Computed values

Q: What does revPBE give for yttrium niobate (YNbO4) (No. 115) (remark: without LO-TO splitting)?
A: The highest zone-center phonon frequency is 605 cm⁻¹.
As measured, YNbO4 (M fergusonite (monoclinic), C2/c) has a highest zone-centre phonon of 815 cm⁻¹ (powder, Raman-active modes only, Raman spectroscopy).

Q: What does MACE-MPA-0+D3(BJ) (machine-learned potential) give for germanium carbide (GeC) (No. 194) (at 1.5 GPa) (remark: without LO-TO splitting)?
A: The highest zone-center phonon frequency is 757 cm⁻¹.

Q: What does GGA-PBE give for TlPbBr3 (Pm-3m)?
A: The bulk modulus is 19 GPa.

Task: estimate the GGA-PBE result for MgZnO2 (No. 6) ((001) biaxial strain, ε = -1%).
Answer: longest distance from O to its first shell of neighbours 2.173 Å and strain normal to the (001) plane 0.573 %

Q: What does GGA-PBEsol give for SrPbZr2O6 (No. 25) (+1.5% strain along the [010] axis, no transverse cell relaxation)?
A: The energy relative to the unstrained cell is 2.224 meV/atom and the uniaxial stress, positive in tension is 3.649 GPa.

Q: What does SevenNet-0 (machine-learned potential) give for KCrF3 (Pm-3m) (at 8 GPa)?
A: The volume is 13.4 Å³ per atom.
In the lab, KCrF3 (I4/mcm) at ambient pressure shows a volume of 14.69 Å³/atom (diffraction).

Q: What does GGA-PBEsol give for Cr4MnFeB4 (No. 83)?
A: The density is 6.995 g/cm³, the mean distance to the nearest neighbour is 2.024 Å, the lattice constant a is 5.457 Å, the lattice constant c is 2.886 Å and the mean distance from the Cr site to its 6 nearest neighbours is 2.167 Å.

Q: What does GW (G0W0 from PBEsol) give for InGaP2 (No. 156) (under +5.4% shear between [1-100] and [11-20])?
A: The theoretical smallest direct gap is 1.144 eV.
In the lab, unstrained Ga0.5In0.5P (alloy, F-43m) shows a band gap of 1.98 eV.

Q: What does HSE06@PBE give for rubidium fluorosulfite (RbSO2F) (No. 11) ((001) biaxial strain, ε = +1%)?
A: The theoretical smallest direct gap is 5.745 eV.

Task: estimate the r²SCAN result for TaNi2 (No. 139) (at 9 GPa).
Answer: volume 12.5 Å³ per atom
Measurements on TaNi2 (I4/mmm) at ambient pressure find a volume of 13.23 Å³/atom (diffraction).

Task: estimate the rSCAN result for In6AlGaSe8 (No. 38).
Answer: theoretical smallest direct gap 0.693 eV

Task: estimate the rigid-ion Morse (force field) result for cubic barium tin oxide (No. 221) ((110) biaxial strain, ε = +1.2%).
Answer: energy relative to the unstrained cell 3.822 meV/atom and mean in-plane stress, positive in tension 3.568 GPa

Q: What does GGA-PBE give for NbWCr2N2 (No. 129) ((100) biaxial strain, ε = -1.5%)?
A: The lattice constant c is 14.45 Å, the density is 10.48 g/cm³, the mean distance to the nearest neighbour is 2.048 Å, the shortest distance from N to its first shell of neighbours is 1.960 Å, the longest distance from N to its first shell of neighbours is 2.264 Å and the strain normal to the (100) plane is 1.188 %.

Task: estimate the MACE-MPA-0 (machine-learned potential) result for La2CoSiO6 (No. 123).
Answer: volume 11.4 Å³ per atom

Task: estimate the GGA-PBEsol result for Pb2SnTiS6 (No. 38) (at 1 GPa).
Answer: lattice constant a 8.215 Å, lattice constant b 7.209 Å, lattice constant c 8.722 Å, density 4.973 g/cm³, mean distance to the nearest neighbour 2.407 Å and shortest distance from Ti to its first shell of neighbours 2.212 Å

Q: What does LDA give for Ni2AgCu3 (Pm) (-1.2% biaxial strain in the (001) plane)?
A: The theoretical band gap is 0.00 eV.